PBEsol predicts that monoclinic As1 K3 S11 Ta2 [#9] has a unit cell dimension a of 14.269 Å, a unit-cell parameter b of 12.525 Å, a cell length c of 9.357 Å and a unit-cell angle β of 99.41 °.

Experimentally, Ce1 K2 O8 P2 (I41/amd) has a = 7.032, c = 16.68 Å (diffraction). r²SCANh predicts that tetragonal Ce1 K2 O8 P2 [#141] has a unit cell dimension a of 6.833 Å and a cell length c of 17.674 Å.

In experiments on Ho1 Pt3 (Pm-3m), a = 4.058 Å (ordered Cu3Au type). SCAN predicts that cubic Ho1 Pt3 [#221] has a unit cell dimension a of 4.041 Å.

r2SCAN gives L21 Pd2HfGa a unit cell dimension a of 6.370 Å.

In experiments on ScAg (Pm-3m), a = 3.412 Å (experimental lattice constant quoted from earlier work). vdW-DF2 predicts that B2 ScAg [#221] has a unit cell dimension a of 3.507 Å.

As measured, RbCuZrSe3 (Cmcm) has a = 3.895 Å (single crystal, 293 K, single-crystal X-ray diffraction, on the paper's own axes). LDA gives RbCuZrSe3 [Cmcm] a unit cell dimension a of 3.814 Å, a unit-cell parameter b of 14.800 Å and a cell length c of 9.984 Å.

Measurements on Mg2SiO4 (Pnma) find a = 10.198, b = 5.983, c = 4.753 Å (neutron powder diffraction, on the paper's own axes). r2SCAN predicts that forsterite (Mg2SiO4) has a unit cell dimension a of 10.190 Å, a unit-cell parameter b of 5.981 Å and a cell length c of 4.751 Å.

Measurements on SrH2 (Pnma) find a = 6.382, b = 3.874, c = 7.322 Å (powder X-ray diffraction, on the paper's own axes). r2SCAN gives cotunnite-type SrH2 [#62] a unit cell dimension a of 6.345 Å.